## W2TiS2Se4 (P3m1, no. 156)
MS2 results
mean density of states in a window of roughly ±0.2 eV centred on E_F: 0.254 states/eV per atom

## hexagonal close-packed yttrium
hybrid DFT (HSE06) results
mean density of states in a window of roughly ±0.2 eV centred on E_F: 1.687 states/eV per atom
mean Fermi velocity ⟨v_F⟩: 2.957 10⁵ m/s

## chromium titanium zirconium nitride (Cr2TiZr2N5) (R3m, no. 160)
DFT (r2SCAN) results
mean density of states in a window of roughly ±0.2 eV centred on E_F: 0.284 states/eV per atom
electron spin polarization in an energy window around E_F: -21.25 %
maximum site-projected spin moment: 2.609 μB

## palladium nickel silicide (Pd2NiSi2) (P3m1, no. 156)
DFT (LDA) results
mean density of states in a window of roughly ±0.2 eV centred on E_F: 0.674 states/eV per atom

## VBAsO (P4/nmm, no. 129)
DFT (r2SCAN) results
mean density of states in a window of roughly ±0.2 eV centred on E_F: 0.320 states/eV per atom
electron spin polarization in an energy window around E_F: 82.80 %
maximum site-projected spin moment: 2.341 μB

## PtV2S6 (C2/m)
DFT (r2SCAN) results
mean density of states in a window of roughly ±0.2 eV centred on E_F: 0.168 states/eV per atom

## Rh-Fe compound RhFe (I41/amd, no. 141)
DFT (r2SCAN) results
mean density of states in a window of roughly ±0.2 eV centred on E_F: 0.843 states/eV per atom
mean Fermi velocity ⟨v_F⟩: 3.138 10⁵ m/s
electron spin polarization in an energy window around E_F: -46.07 %
maximum site-projected spin moment: 3.225 μB
observed: RhFe (CsCl structure, Pm-3m): ordered moment = 3 μB (for Fe, neutron scattering)

## Sc-Ag-Tl-Al compound Sc4Ag2TlAl (R-3m, no. 166)
BEEF-vdW results
mean density of states in a window of roughly ±0.2 eV centred on E_F: 0.886 states/eV per atom